{"formula": "monoclinic sodium copper rhenium chloride NaCuReCl₆", "sg": "P2₁, no. 4", "xc": "r2SCAN+rVV10", "maximum local magnetic moment [μ_B]": 1.73, "μ_0M_s [T]": 0.00, "energy of the lowest non-ferromagnetic order relative to the ferromagnetic state [meV per magnetic atom]": -13}
{"formula": "rhombohedral RbSc₄TaB₈O₂", "sg": "R-3m, no. 166", "xc": "r2SCAN+rVV10", "crystallographic density Dx [g cm⁻³]": 5.42, "energy relative to the most stable decomposition products [meV per atom]": 76, "atomisation energy per atom [eV per atom]": 6.54, "D(EF) [per eV per atom]": 0.16}
{"formula": "rhombohedral magnesium molybdenum oxide Mg₃Mo₇O₂₄", "sg": "R3, no. 146", "xc": "r2SCAN+U", "crystallographic density Dx [g cm⁻³]": 3.03, "energy relative to the most stable decomposition products [meV per atom]": 38}
{"formula": "orthorhombic bismuth scandium selenide BiScSe₃", "sg": "Pnma, no. 62", "xc": "r2SCAN+rVV10", "B0 [GPa]": 40}
{"formula": "La2MgO4", "sg": "Cmce", "xc": "HSE06", "formation energy from the elements [eV per atom]": -3.26}
{"formula": "triclinic Ca₁₆Ti₁₅TeO₄₈", "sg": "P-1, no. 2", "case": "spin polarisation off", "xc": "r2SCANh", "crystallographic density Dx [g cm⁻³]": 4.17}
{"formula": "orthorhombic nickel platinum silicide Ni₂PtSi₆", "sg": "Immm, no. 71", "case": "(101)-oriented surface, spin polarisation off", "xc": "LDA", "vacuum work function [eV]": 4.67}
{"formula": "monoclinic nickel germanide Ni₅Ge₃", "sg": "C2/c, no. 15", "xc": "r²SCAN", "volume per atom [Å³/atom]": 12.1}
{"formula": "monoclinic SmBO₃", "sg": "C2/c, no. 15", "xc": "r²SCAN", "volume per atom [Å³/atom]": 12.7, "measured": "SmBO3 (P1): volume 11.80 Å³/atom (diffraction)"}
{"formula": "orthorhombic B₃AsP₂", "sg": "Cmc2₁, no. 36", "case": "(310)-oriented surface", "xc": "r2SCAN+rVV10", "surface energy σ [J/m^2]": 1.67}
{"formula": "orthorhombic Mg₃HgO₂F₄", "sg": "Cmcm, no. 63", "xc": "HSE06", "formation energy from the elements [eV per atom]": -2.83}
{"formula": "TaCo", "sg": "R-3m", "xc": "r²SCAN", "maximum local magnetic moment [μ_B]": 1.72, "μ_0M_s [T]": 0.07, "absolute value of the spin polarization at EF [%]": 5, "energy of the lowest non-ferromagnetic order relative to the ferromagnetic state [meV per magnetic atom]": -12}
{"formula": "Ti(CN2)2", "sg": "Pbcn", "xc": "r2SCAN+rVV10", "crystallographic density Dx [g cm⁻³]": 2.27, "energy relative to the most stable decomposition products [meV per atom]": 155, "atomisation energy per atom [eV per atom]": 6.10}
{"formula": "cubic ordered Mg₀.₂₅Zn₀.₇₅Te", "sg": "P-43m, no. 215", "xc": "r2SCAN+rVV10", "formation energy from the elements [eV per atom]": -0.64}
{"formula": "orthorhombic SrCu₄Al intermetallic", "sg": "Cmmm, no. 65", "xc": "r²SCAN", "B0 [GPa]": 86}
{"formula": "orthorhombic CuSi₂N₃", "sg": "Cmc2₁, no. 36", "xc": "DD-RSH-CAM with spin-orbit coupling", "calculated difference between the lowest direct and fundamental band gaps (E_dir − Eg) in DD-RSH-CAM [eV]": 0.30}